Computed values

Crystal  Space group  System  Functional  Remark  Result  experimental value
orthorhombic platinum monosilicide(001)  Pnma, orthorhombic  t_film = 11.8 Å  PET-OMAD-S (machine-learned potential)  -  surface energy 1.7 J/m2  -
MgFeClI2Br  -  two-dimensional (2D) nanosheet  r2SCAN meta-GGA  -  largest spin moment on one atom 3.528 μB  -
CaRh2O4  Fd-3m  -  DFT (PBE)  -  hole mass (harmonic mean over directions) 2.340 m_e  -
CaGa3Si(100)  I4mm, tetragonal  t_film = 4.5 Å  PBE+D3  -  density of states within about 0.2 eV of the Fermi level 0.577 states/eV per atom  -
GeSc2Se2Te2(100)  Imm2, orthorhombic  t_film = 8.6 Å  HSE03  -  ionization energy 4.8 eV  -
GeSiO4(001)  P2_1/c, monoclinic  t_film = 7.1 Å  SevenNet-0 (machine-learned potential)  -  surface energy 1.3 J/m2  -
TaN  P-3m1  C substituting for N, under -1.5% of biaxial strain in the (0001) plane, 1 in 18  SevenNet-l3i5 (machine-learned potential)  -  substitution energy 1.9 eV  -
Ga2Al3AsSb4(11-20)  R3m, rhombohedral  t_film = 8.6 Å  DFT (PBEsol)  -  surface energy 0.6 J/m2  -
SiGe  R3m, rhombohedral  V(Ge)⁰ center (next to 1 Ge and 3 Si), 32-atom supercell  DFT (PBE)  -  mean outward shift of the defect site's first shell of neighbours -0.199 Å; largest shift of a host atom 0.558 Å  -
TiNbCo4  F-43m, cubic  -  r2SCAN meta-GGA  -  density of states within about 0.4 eV of the Fermi level 1.187 states/eV per atom; spin polarisation near the Fermi level 5.51 %; largest spin moment on one atom 1.423 μB  -
gray selenium (Se)  -  Bi(Se) center, 1 of 27 replaced  DFT (PBEsol)  -  theoretical gap between filled and empty levels 0.000 eV; theoretical widest gap near the Fermi level 0.213 eV  undoped Se (P3121): band gap = 1.85 eV
Bi2Te3  R-3m  -  DFT-LDA  doubtful: the gap is so narrow that the bands may be inverted  mean electron effective mass 0.08 m_e  electron mass = 0.58 m_e (tetradymite, density-of-states)
Pt2CuAl  P4/mmm, tetragonal  Al(Cu)⁰ center, 32-atom cell, chemical potentials of the pure elements  PET-OMAD-S (machine-learned potential)  -  formation energy -1.5 eV  -
rutile molybdenum(IV) oxide(001)  -  t_film = 4.0 Å  DFT-LDA  doubtful  shortest distance between two atoms 1.887 Å  -
4Hb-tantalum(IV) selenide  P6_3/mmc, hexagonal  two-dimensional (2D) nanosheet, 4L  DFT-LDA  doubtful  work function 5.7 eV  -
Hf3ZrO8  I-42m, tetragonal  V(O)⁰ center (site 1 of 2), 24-atom cell, chemical potentials of the pure elements  MACE-MPA-0 (machine-learned potential)  -  formation energy 5.8 eV  -
Hf2TiSnS8  P2/m, monoclinic  two-dimensional (2D) nanosheet, thickness 1 layer  DFT-LDA  -  electron affinity 6.1 eV  -
SnGeSi(100)  C2/m, monoclinic  6.2 Å layer with hydrogen surface passivation  r2SCAN meta-GGA  -  electron affinity 3.6 eV  -
hexagonal zinc telluride(11-20)  P6_3mc, hexagonal  t_film = 8.7 Å  HSE06@PBE  -  theoretical smallest direct gap 2.793 eV  ZnTe (P63mc): optical gap = 3.13 eV (nanostructure, 1.5 nm, (11-20) face, UV-Vis absorption)
CSi3  Pm, monoclinic  In(Si) center (site 9 of 9), 1 of 18 replaced  DFT-LDA  -  density of states within about 0.4 eV of the Fermi level 0.114 states/eV per atom  -
cubic CsHgCl3  Pm-3m  -  DFT (PBEsol)  -  bulk modulus 34 GPa  -
ZrTi2(10-10)  P6/mmm, hexagonal  t_film = 8.1 Å  PET-OMat-S (machine-learned potential)  -  surface energy 2.0 J/m2  -
monoclinic gallium sesquiselenide(010)  -  t_film = 17.5 Å  PBE0@PBE  -  ionization energy 6.3 eV  -
IrCu4Al5  P4/m  -  revPBE  -  density of states within about 0.4 eV of the Fermi level 0.231 states/eV per atom  -